GaIn₄P₄Sb [Imm2], pressure: 6 GPa
functional: LDA
volume: 23.5 Å³ per atom

In₃MgSr [I4̄m2]
functional: r2SCAN
density: 5.423 g/cm³
mean distance to the nearest neighbour: 3.019 Å
lattice constant a: 4.702 Å
lattice constant c: 12.64 Å
mean distance from the In site to its first shell of neighbours: 2.917 Å
experiment: a = 4.689, c = 12.629 Å (single crystal, single-crystal X-ray diffraction)

B₂CdO₆Sr₂ [C2/m]
functional: HISS
volume: 12.2 Å³ per atom

Ga6AlSb7 [R3m]
functional: PBEsol
bulk modulus: 52 GPa

2H-germanium, under biaxial strain of +2.4% in the (0001) plane
functional: MS-PBEl
energy relative to the unstrained cell: 18.32 meV/atom
mean in-plane stress, positive in tension: 4.850 GPa

Ca₄Cs₂KRbSb₄ [I4mm]
functional: SCAN
remark: doubtful
electron effective mass: 0.64 electron masses

In (indium metal) [I4/mmm], -1% uniaxial deformation along [001]
functional: r2SCAN
density of states within about 0.2 eV of the Fermi level: 0.414 states/eV per atom
mean Fermi velocity: 15.91 10⁵ m/s
Drude plasma energy (mean over directions): 10.71 eV
Drude plasma energy (in the basal plane): 10.49 eV
Drude plasma energy (along c): 11.13 eV
resistivity times mean free path, ρλ (mean over directions): 7.266 10⁻¹⁶ Ω m²
experiment: unstrained In (I4/mmm): plasma energy = 10.9 eV (unrestricted Drude plus two-Lorentz fit)

Au₂CaHf [P4/mmm]
functional: PET-OMat-S (machine-learned potential)
elastic constant C44: 27.52 GPa
Poisson's ratio (Hill average): 0.337
longitudinal speed of sound in a polycrystal: 3.063 km/s
transverse speed of sound in a polycrystal: 1.518 km/s
elastic Debye temperature: 180.9 K